DFT results

Compound; Space group; Method; Remark; E_form [eV atom⁻¹]; measured
Ag2PdSn; P2_1/m; GGA-PBEsol; -; -0.22; -
GdTh2Fe9; R3m; PET-OMat-S (machine-learned potential); -; -0.03; -
SrAl2Si2; P-3m1; PBE+D4; doubtful: it includes the strain energy of another functional's geometry; -0.26; -
ZrSn3Se3S5; P1; LDA; doubtful: it includes the strain energy of another functional's geometry; -0.65; -
chromium silicon telluride; R-3; PBE+D3(BJ); -; -0.19; -
Ge2Bi2Te5; Cm; PET-MAD-S 1.6 (machine-learned potential); -; -0.11; Ge2Bi2Te5 (P-3m1): formation enthalpy = -210 kJ/mol (powder, 298 K, EMF of concentration cells)
In3AlGa2N6; P31m; GGA-PBE; doubtful: it includes the strain energy of another functional's geometry; -0.25; -
CaAgZn; C2/m; GGA-PBEsol; -; -0.30; -